First-principles data

ScPt2Si [Cmcm] by r²SCAN => atomic volume 15.9 Å3/atom
BaBe$_{2}$B$_{2}$O$_{6}$ [C2] by r²SCAN => magnetization M 0.00 Bohr magnetons per atom
FeTiBC [Cmcm] by r²SCAN => E$_{f}$ -0.58 eV per atom
Y$_{2}$Li$_{3}$As$_{2}$P [R-3m] by HSE06 => computed E$_{g}$ 0.00 eV
V$_{4}$C$_{2}$N [P2/c], spin-unpolarized by r²SCAN => atomic volume 9.9 Å3/atom
Ni$_{2}$K$_{2}$O$_{3}$ [I4/mmm] by r²SCAN => largest atomic magnetic moment 1.24 μB, magnetization 0.00 T, energetic preference for ferromagnetism over the lowest-lying alternative ordering -187 meV per magnetic atom
PdY$_{2}$Sb$_{2}$ [P6$_{3}$mc] by r2SCAN+rVV10 => D$_{calc}$ 6.95 g/cm³, energy above the convex hull of competing phases 42 meV per atom, cohesive energy 5.01 eV per atom, density of states at the Fermi level 0.09 per eV per atom
laurionite-type lead hydroxyiodide by r2SCAN+rVV10 => magnetization M 0.00 Bohr magnetons per atom
In$_{2}$Ba$_{3}$O$_{6}$ [I4/mmm] by PBE => E$_{f}$ -2.14 eV per atom
ordered PSe$_{0.75}$S$_{0.25}$ [Cmc2$_{1}$] by r2SCAN+D4 => atomic volume 28.3 Å3/atom
V$_{2}$MnMgO$_{6}$ [P1] by r2SCAN+U => D$_{calc}$ 4.47 g/cm³, energy above the convex hull of competing phases 19 meV per atom
BaIBr [Pnma] by r2SCAN+rVV10 => computed E$_{g}$ 3.87 eV; vs experimental value: optical gap = 5.3 eV (78 K)
Mo$_{2}$MnN$_{3}$ [P6$_{3}$/mmc] by r²SCAN => computed E$_{g}$ 0.00 eV
Ni$_{2}$MgLuAs$_{2}$ [P6$_{3}$/mmc] by r²SCAN => D$_{calc}$ 7.95 g/cm³, energy above the convex hull of competing phases 40 meV per atom, cohesive energy 4.31 eV per atom, density of states at the Fermi level 0.40 per eV per atom
Er$_{2}$K$_{3}$Sb$_{3}$ [Cmcm] by r²SCAN => atomic volume 39.0 Å3/atom
KCuO$_{2}$ (potassium cuprate(III)) [Pmmm] by r2SCAN+rVV10 => atomic volume 13.7 Å3/atom; vs experimental value: KCuO2 (Cmcm): volume = 17.39 Å³/atom (diffraction)
CaRu2Zn3 [P6/mmm] by r²SCAN => magnetization M 0.00 Bohr magnetons per atom
Mn$_{2}$CaF$_{6}$ [Immm] by r²SCAN => atomic volume 12.1 Å3/atom
Os$_{3}$Ni$_{2}$Ti$_{3}$Hf$_{2}$ [P4mm] by r²SCAN => E$_{f}$ -0.62 eV per atom
CdGaAlS4 [I-4] by HSEsol => computed E$_{g}$ 3.67 eV
LaCoAl2 [Cmcm] by r²SCAN => bulk modulus B$_{0}$ 73 GPa
Eu$_{2}$PO$_{3}$N [C2/m] by r2SCAN+rVV10 => E$_{f}$ -2.62 eV per atom
Mn(NH3)Te [P21/m] by r2SCAN+rVV10 => E$_{f}$ -0.46 eV per atom
RbVO2 [P212121] by r2SCAN+U => largest atomic magnetic moment 1.48 μB
In$_{2}$BeAt$_{4}$ [P2$_{1}$] by r2SCAN+rVV10 => D$_{calc}$ 6.60 g/cm³, energy above the convex hull of competing phases 18 meV per atom
NiY$_{6}$Te$_{2}$ [P-62m] by PBE => largest atomic magnetic moment 0.08 μB, magnetization 0.05 T, magnitude of the spin polarization at the Fermi level 17 %, energetic preference for ferromagnetism over the lowest-lying alternative ordering 2 meV per magnetic atom
Na$_{2}$WO$_{4}$ (sodium tungstate) [Fddd] by r²SCAN => atomic volume 15.1 Å3/atom; vs experimental value: Na2WO4 (Fd-3m): volume = 13.59 Å³/atom (298 K, diffraction)
BeBa$_{2}$P$_{2}$ [Ibam] by r2SCAN+rVV10 => D$_{calc}$ 4.34 g/cm³, energy above the convex hull of competing phases -10 meV per atom, cohesive energy 4.17 eV per atom
CrSrF$_{6}$ [C2/m] by r2SCAN+U (remark: the magnetic order is undecided) => magnetization M 0.25 Bohr magnetons per atom
Pt8Cu5Al2 [I-4] by r²SCAN => D$_{calc}$ 15.41 g/cm³, cohesive energy 5.22 eV per atom, density of states at the Fermi level 0.50 per eV per atom
IrCdNa$_{2}$O$_{4}$ [P2/m] by r²SCAN => magnetization M 0.12 Bohr magnetons per atom
InLuO$_{3}$ [R3c] by r²SCAN => atomic volume 13.2 Å3/atom